Formula & Symmetry & System & measured & Method & Average volume per atom [A^3/atom] \\
\hline
hexagonal close-packed lutecium & - & at 4 GPa & Lu (P63/mmc) at ambient pressure: volume 29.69 Å³/atom (diffraction) & SevenNet-0 (machine-learned potential) & 27.3 \\
NiMn & P4/mmm, no. 123 & -0.75% uniaxial strain along [001] & unstrained NiMn (P4/mmm): volume 11.89 Å³/atom (diffraction) & GGA-PBEsol & 11.0 \\
NaAgClBr & R3m, no. 160 & -0.75% biaxial strain in the (0001) plane & - & RPBE & 26.3 \\
ZrPb & Pnma, no. 62 & - & - & PET-MAD-S 1.6 (machine-learned potential) & 24.6 \\
GeSi2O6 & C2, no. 5 & -1% biaxial strain in the (001) plane & - & GGA-PBE & 13.4 \\
Al5GaN6 & P4/mmm & - & - & DFT-LDA & 8.3 \\
wurtzite gallium(III) antimonide & - & at 0.5 GPa & - & MACE-MPA-0 (machine-learned potential) & 29.4 \\
Hf2Ni3Si4 & Cmce & +2% biaxial strain in the (001) plane & - & GGA-PBE & 13.9 \\
MoVS2Se2 & P-6m2, no. 187 & - & - & PBE+D3(BJ) & 18.0 \\
Mn2SbPSe6 & R3, no. 146 & -1.2% biaxial strain in the (0001) plane & - & rVV10 & 24.0 \\
Ga5P2As2Sb & R3m, no. 160 & - & - & PET-MAD-S 1.6+D3(BJ) (machine-learned potential) & 22.5 \\
AgCuCo2F6 & P2_1/m, no. 11 & - & - & PBE+U & 12.7 \\
LaBiAl2O6 & R32, no. 155 & - & - & GGA-PBE & 11.2 \\
Hf2VRu3As3 & Ima2, no. 46 & - & - & GGA-PBE & 15.8 \\
ordered Na0.75Li0.25I & P-43m, no. 215 & - & - & MACE-MPA-0 (machine-learned potential) & 42.8 \\
Zn7Se2Te5 & R3m, no. 160 & -1.6% biaxial strain in the (0001) plane & - & Stillinger-Weber (force field) & 26.2 \\
MgMn2O4 & Cmc21 & - & MgMn2O4 (I41/amd): volume 10.88 Å³/atom (diffraction) & GGA-PBE & 9.8 \\
rutile titanium(IV) oxide & - & -0.5% biaxial strain in the (001) plane & unstrained TiO2 (P42/mnm): volume 10.39 Å³/atom (300 K, diffraction) & DFT-LDA & 10.0 \\
Na6SiWO8 & P2, no. 3 & +0.5% biaxial strain in the (100) plane & - & GGA-PBEsol & 11.8 \\
Be2Cr & P63/mmc & - & - & MACE-MPA-0 (machine-learned potential) & 8.8 \\
CaSn2ZnO4 & P4mm, no. 99 & at 2 GPa & - & r2SCAN+rVV10 & 14.3 \\
YInN2 & R-3m, no. 166 & at 3 GPa & - & PET-MAD-S 1.6+D3(BJ) (machine-learned potential) & 13.1 \\
GeBi2Se2Te2 & I-4m2 & - & - & GGA-PBE & 31.8 \\
ordered In0.2Ga0.8Bi & R3m, no. 160 & - & - & GGA-PBE & 34.9 \\